Simulation summary

At the vdW-DF-cx level, the (111) surface of antifluorite Li2Te in Fm-3m (11.3 Å film) shows an electron affinity of 1.25 eV.

At the WC level, the (11-20) facet of 2H-aluminum monophosphide (7.7 Å thick layer) shows an electron affinity of 4.07 eV.

At the DFT-PBE level, the (100) facet of rutile germanium oxide (11.1 Å thick layer) shows an electron affinity of 6.24 eV.

According to r2SCAN+rVV10, a 2D sheet of CdI2-type hafnium(IV) sulfide (4-layer-thick film) has an electron affinity of 5.24 eV.

At the DFT-PBE level, the (101) surface of Bi2O2Se in I4/mmm (3.7 Å film) shows an electron affinity of 3.43 eV.

At the HSE06@PBE level, a 2D sheet of Sn₃SSe₅ in No. 146 (layer count 1) (remark: doubtful) shows an electron affinity of 4.99 eV.

At the DFT-PBEsol level, a (11-20)-oriented film of InBP₂ (roughly 7 angstroms thick, using the ordered phase's crystallographic axes) shows an electron affinity of 4.48 eV.

According to r2SCAN+rVV10, a sheet of SnGeS2Se2 in Pm (1 layer) (remark: doubtful) has an electron affinity of 5.46 eV.

According to DFT (LDA), the (001) facet of BaAg₂TiSe₄ in No. 23 (8.4 Å thick layer) has an electron affinity of 4.62 eV.

Experiment gives InSe (layered, R3m) an electron affinity of 4.45 eV (few layers). According to r2SCAN+D3(BJ), a 2D sheet of rhombohedral indium(II) selenide (2-layer-thick film) has an electron affinity of 4.49 eV.

According to r2SCAN+rVV10, a 2D sheet of cadmium diiodide in No. 166 (3-layer-thick film) has an electron affinity of 3.88 eV.

According to DFT-r2SCAN, the (100) surface of HfNbNO3 in P21 (9.9 Å film) has an electron affinity of 4.36 eV.

According to DFT (LDA), the (100) facet of ordered In₀.₇₅Ga₀.₂₅Te in No. 121 (4.1 Å thick layer) has an electron affinity of 4.64 eV.

Experimentally, the (110) surface of GaP (F-43m) has an electron affinity of 3.74 eV ((110) face, photoemission ionisation energy less the band gap). At the HSE06@PBE level, the (110) facet of cubic gallium monophosphide (7.8 Å thick layer) shows an electron affinity of 3.86 eV.

According to DFT (LDA), the (11-20) surface of Ga3AlPAs3 in R3m (4.0 Å film) has an electron affinity of 3.84 eV.

At the r2SCAN+D3(BJ) level, a sheet of Ga2TeSe in Cm (1 layer) (remark: doubtful) shows an electron affinity of 3.66 eV.

At the DFT-PBE level, the (11-20) facet of InGaAl₂P₄ in No. 160 (9.8 Å thick layer) shows an electron affinity of 4.44 eV.

At the DFT-PBE level, a sheet of BiSbSeS2 shows an electron affinity of 5.18 eV.

At the DFT-r2SCAN level, Bi substituting for Pb in a sheet of PbFI (under +1.5% of biaxial strain in its plane, 1 in 8) (remark: doubtful) shows an electron affinity of 4.30 eV.

At the DFT (LDA) level, a 2D sheet of Hf₂ZrSe₆ in No. 12 (layer count 1) shows an electron affinity of 5.34 eV.

As measured, GaAs (F-43m) has an electron affinity of 4.07 eV (p-type). At the DFT-PBE level, the (10-10) facet of wurtzite gallium monoarsenide (3.5 Å thick layer) shows an electron affinity of 3.34 eV.

At the DFT-PBE level, the (11-20) facet of Ga₃P₂Sb in No. 156 (7.9 Å thick layer) shows an electron affinity of 4.06 eV.

In the lab, SnSe2 (P-3m1) shows an electron affinity of 5.18 eV (n-type). According to PBE+D3(BJ), a sheet of 1T-SnSe2 in P-3m1 (3 layers) has an electron affinity of 5.24 eV.

According to HSE06@PBE, a sheet of Mo2SSe2Te in P21/m (1 layer) (remark: doubtful) has an electron affinity of 3.35 eV.

According to DFT-PBE, the (100) facet of In₂GaP₃ in No. 119 (4.0 Å thick layer) has an electron affinity of 3.63 eV.

According to DFT-PBEsol, the (110) facet of ordered Si₁.₅Ge₀.₅C in No. 20 (4.5 Å thick layer) has an electron affinity of 4.22 eV.

At the HSE06@PBE level, the (001) surface of Ir2SbAsS2 in P21 (11.8 Å film) shows an electron affinity of 4.39 eV.

According to DFT-PBE, the (100) facet of Mg₆SiGe₂ in No. 71 (9.1 Å thick layer) has an electron affinity of 3.47 eV.

According to DFT-PBE, the (010) surface of Na2S in Pnma (4.3 Å film) has an electron affinity of 1.55 eV.

According to DFT-PBE, the (11-20) facet of NaLaOSe in No. 160 (10.0 Å thick layer) has an electron affinity of 2.43 eV.

According to DFT-PBEsol, a 2D sheet of MgSn₃O₄ (remark: doubtful) has an electron affinity of 2.79 eV.

According to r2SCAN+D3(BJ), a 2D sheet of yttrium trichloride in No. 12 (layer count 1) has an electron affinity of 3.16 eV.